Task: estimate the HSE06 hybrid DFT result for Cs$_2$Ag$_2$MgBr$_6$ (R-3m).
Answer: theoretical minimum direct energy gap 3.17 eV and theoretical energy gap including spin-orbit interaction 3.11 eV

Task: estimate the r2SCAN meta-GGA result for BaBeF4 (Pnma).
Answer: theoretical minimum direct energy gap 8.73 eV

Task: estimate the HSE06 hybrid DFT result for PuSBr (Pmmn).
Answer: theoretical minimum direct energy gap 2.83 eV

Task: estimate the GW (G₀W₀@r2SCAN) result for La$_2$MoO$_6$ (I4$_1$/acd).
Answer: theoretical minimum direct energy gap 4.89 eV, spectral weight of the quasiparticle peak at the VBM 0.76, quasiparticle residue at the bottom of the conduction band 0.79, theoretical energy gap including spin-orbit interaction 4.76 eV and theoretical smallest direct gap including spin–orbit coupling (SOC) 4.88 eV
Measurements on it find an optical gap of 3.65 eV (at an unstated temperature, by reflection spectroscopy, on a powder).

Q: What does HSE06 hybrid DFT give for LiNbTe3O12 (P2)?
A: The theoretical minimum direct energy gap is 3.64 eV, the theoretical energy gap including spin-orbit interaction is 3.65 eV and the theoretical smallest direct gap including spin–orbit coupling (SOC) is 3.65 eV.

Task: estimate the HSE06 hybrid DFT result for BaZn(CO$_3$)F$_2$ (P6$_3$/m).
Answer: theoretical minimum direct energy gap 7.20 eV and theoretical energy gap including spin-orbit interaction 7.15 eV

Task: estimate the HSE06 hybrid DFT result for MgS (magnesium sulfide) (P4$_2$/mnm).
Answer: theoretical minimum direct energy gap 4.49 eV and theoretical energy gap including spin-orbit interaction 4.49 eV

Q: What does GW (G₀W₀@r2SCAN) give for YWN3 (C2/c)?
A: The theoretical minimum direct energy gap is 3.65 eV, the spectral weight of the quasiparticle peak at the VBM is 0.76, the quasiparticle residue at the bottom of the conduction band is 0.79, the theoretical energy gap including spin-orbit interaction is 3.47 eV and the theoretical smallest direct gap including spin–orbit coupling (SOC) is 3.62 eV.

Task: estimate the HSE06 hybrid DFT result for GaCr$_3$Se$_5$ (C2/m).
Answer: theoretical minimum direct energy gap 1.13 eV

Q: What does HSE06 hybrid DFT give for ZnTeO3 (Pbca)?
A: The theoretical minimum direct energy gap is 4.91 eV, the theoretical energy gap including spin-orbit interaction is 4.86 eV and the theoretical smallest direct gap including spin–orbit coupling (SOC) is 4.86 eV.

Q: What does HSE06 hybrid DFT give for orthorhombic lithium thiogallate?
A: The theoretical minimum direct energy gap is 4.25 eV and the theoretical energy gap including spin-orbit interaction is 4.23 eV.
When it is measured, the band gap is 4.15 eV (orthorhombic Pna21, single crystal, optical absorption).

Q: What does HSE06 hybrid DFT give for Na3Ce2ScS6 (C2/m)?
A: The theoretical minimum direct energy gap is 2.78 eV.

Task: estimate the HSE06 hybrid DFT result for CaGd$_2$O$_4$ (Pnma).
Answer: theoretical minimum direct energy gap 5.00 eV

Q: What does HSE06 hybrid DFT give for KNaTl2Br8 (I-4)?
A: The theoretical minimum direct energy gap is 2.52 eV, the theoretical energy gap including spin-orbit interaction is 2.41 eV and the theoretical smallest direct gap including spin–orbit coupling (SOC) is 2.41 eV.

Q: What does HSE06 hybrid DFT give for C-type vanadium(III) metaphosphate?
A: The theoretical minimum direct energy gap is 3.33 eV.

Task: estimate the HSE06 hybrid DFT result for Na$_2$CaP$_2$S$_6$·8H$_2$O (C2/c).
Answer: theoretical minimum direct energy gap 4.48 eV and theoretical energy gap including spin-orbit interaction 4.48 eV

Q: What does HSE06 hybrid DFT give for LuSeBr (Pmmn)?
A: The theoretical minimum direct energy gap is 3.12 eV and the theoretical energy gap including spin-orbit interaction is 3.02 eV.

Task: estimate the HSE06 hybrid DFT result for Cs$_2$Zn$_2$Si$_8$O$_{19}$ (C2).
Answer: theoretical minimum direct energy gap 6.45 eV and theoretical energy gap including spin-orbit interaction 6.27 eV

Q: What does HSE06 hybrid DFT give for SrMgUO5 (C2/c)?
A: The theoretical minimum direct energy gap is 4.04 eV, the theoretical energy gap including spin-orbit interaction is 3.70 eV and the theoretical smallest direct gap including spin–orbit coupling (SOC) is 3.70 eV.

Q: What does r2SCAN+rVV10 give for FrK$_2$Ag$_3$P$_2$ (R-3m)?
A: The theoretical minimum direct energy gap is 1.22 eV, the theoretical energy gap including spin-orbit interaction is 1.17 eV and the theoretical smallest direct gap including spin–orbit coupling (SOC) is 1.17 eV.

Task: estimate the HSE06 hybrid DFT result for MnZr2TaO8 (C2/m).
Answer: theoretical minimum direct energy gap 2.97 eV and theoretical energy gap including spin-orbit interaction 2.69 eV

Q: What does HSE06 hybrid DFT give for C5H6N2S (C2/c)?
A: The theoretical minimum direct energy gap is 3.55 eV and the theoretical energy gap including spin-orbit interaction is 3.54 eV.

Q: What does HSE06 hybrid DFT give for Ba2TiO4 (P21/c)?
A: The theoretical minimum direct energy gap is 5.86 eV and the theoretical energy gap including spin-orbit interaction is 5.74 eV.

Q: What does HSE06 hybrid DFT give for Rb2Y2TeS3 (P3m1)?
A: The theoretical minimum direct energy gap is 2.68 eV, the theoretical energy gap including spin-orbit interaction is 1.47 eV and the theoretical smallest direct gap including spin–orbit coupling (SOC) is 2.45 eV.

Q: What does HSE06 hybrid DFT give for C$_{16}$H$_{16}$O$_4$S (P-1)?
A: The theoretical minimum direct energy gap is 2.91 eV and the theoretical energy gap including spin-orbit interaction is 2.85 eV.

Task: estimate the r2SCAN meta-GGA result for SrCaNF (R3m).
Answer: theoretical minimum direct energy gap 2.25 eV

Task: estimate the HSE06 hybrid DFT result for CsSr$_2$PaS$_5$ (Immm).
Answer: theoretical minimum direct energy gap 2.55 eV, theoretical energy gap including spin-orbit interaction 2.40 eV and theoretical smallest direct gap including spin–orbit coupling (SOC) 2.40 eV

Q: What does HSE06 hybrid DFT give for CuInCr$_4$S$_8$ (R3m)?
A: The theoretical minimum direct energy gap is 0.51 eV.

Task: estimate the HSE06 hybrid DFT result for YSc$_3$C$_2$Se$_2$ (P3m1).
Answer: theoretical minimum direct energy gap 1.23 eV, theoretical energy gap including spin-orbit interaction 0.08 eV and theoretical smallest direct gap including spin–orbit coupling (SOC) 1.23 eV

Task: estimate the HSE06 hybrid DFT result for K$_3$Nd$_2$YSe$_6$ (C2/m) (remark: 4f levels left out).
Answer: theoretical minimum direct energy gap 3.12 eV

Task: estimate the HSE06 hybrid DFT result for YI$_2$ (R3m).
Answer: theoretical minimum direct energy gap 0.94 eV and theoretical energy gap including spin-orbit interaction 0.91 eV

Q: What does HSE06 hybrid DFT give for C26H24MnN6O2S2 (P-1)?
A: The theoretical minimum direct energy gap is 3.42 eV.